Calculated properties

crystal, symmetry, system, lab value, theory, remark, result
Y₃ScIn₂N₆, Pmmm, -, -, DFT-PBEsol, -, atomic volume 13.3 Å³ per atom
δ-TiH₂, -, "+2.4% uniaxial strain along [111], other dimensions held", "unstrained TiH2 (Fm-3m): band gap = 0 eV (metallic, no gap)", SCAN, -, calculated bandgap 0.00 eV
SnSTe, P3m1, -, -, PBE+D3(BJ), -, D(E) averaged from about 0.4 eV below to about 0.4 eV above E_F 0.388 states/eV per atom
GeSi3C3Sn, Cm, +0.5% biaxial strain in the (100) plane, -, PET-OMat-S (machine-learned potential), -, E(ε) − E(0) 0.769 meV/atom; average of the two in-plane principal stresses (tension taken as positive) 1.677 GPa
BiFeO₃, R3m, -, "BiFeO3 (R3c): ordered moment = 3.8 μB (for Fe, approximate)", DFT-HSE06, -, max. atomic spin moment m_s 4.118 μ_B
Cs₃TaO₈, I-42m, -1.5% biaxial strain in the (110) plane, -, DFT-r2SCAN, doubtful, hole effective mass m_h* harmonically averaged over directions 4.728 m_0
La₂LuAl₃O₉, Cmmm, -, -, DFT-PBE, -, hole effective mass m_h* harmonically averaged over directions 0.870 m_0
Hf₅CN₄, R-3m, -2.4% biaxial strain in the (0001) plane, -, PET-MAD-S 1.6 (machine-learned potential), -, atomic volume 11.5 Å³ per atom
chalcopyrite MgGeAs₂, -, -, -, HSE06@PBE, -, calculated minimum direct band gap 1.405 eV
Th₂BiO₂I, P4mm, -, -, MACE-MPA-0 (machine-learned potential), -, formation energy from the elements -2.42 eV atom⁻¹
Co₂PtNi₉, P4/mmm, -, -, DFT-PBEsol, -, formation energy from the elements -0.01 eV atom⁻¹
NbMoN₂, P-3m1, -2% biaxial strain in the (0001) plane, -, DFT-r2SCAN, -, ε_⊥ (normal to the (0001) plane) 0.989 %